| formula | theory | V/N [Å3/atom] | observed |
|---|---|---|---|
| α-germanium(II) telluride | r²SCAN+rVV10 | 27 | GeTe (Fm-3m): volume = 27.16 Å³/atom (diffraction) |